Computed values

TaPt2 [Immm], (001) surface, 12.7 Å film by PET-MAD-S 1.6 (machine-learned potential) -> specific surface energy 2.21 J/m2
Co₅NiSe₈ [I-4m2, #119], neutral Se-site vacancy (next to 4 Co), pure-element reservoirs, 28-atom supercell by DFT (r2SCAN) (remark: doubtful: the cells may be in different spin or electronic states, so their differences needn't come from the stated change) -> ΔEf 2.01 eV
Hf₄S₃Se₇Sn [P3m1, #156], In-for-Hf substitution (site 2 of 4), 1-in-12 replacement by r2SCAN+rVV10 (remark: doubtful) -> total spin magnetic moment of the cell 0.242 μB, maximum site-projected spin moment 0.049 μB
tritin tetroxide [P2₁/c, #14], Ru-for-Sn substitution (3-fold site), 1-in-12 replacement by HISS -> theoretical largest gap near EF 1.920 eV, theoretical electronic gap between occupied and empty levels 1.920 eV; vs measured: Sn3O4 (P21/c): band gap 2.61 eV (nanostructure, diffuse reflectance)
CN₃Nb₂Ti₂(110) surface [P4mm, #99], 10.8 Å slab by DFT (r2SCAN) -> specific surface energy 1.34 J/m2
ScHfMo4 [F-43m] by DFT (r2SCAN) -> DOS within ~0.4 eV of EF 0.789 states/eV per atom
Ca2RhIr3Sn4 [P-4m2], neutral Sn vacancy (site 2 of 3), 30-atom cell, from the pure elements by SG4 (remark: doubtful: it includes the strain energy of another functional's geometry) -> ΔEf 3.03 eV
CuInSTe [Cc], (010) surface, 8.2 Å film by DFT (r2SCAN) -> E_vac − E_CBM 3.98 eV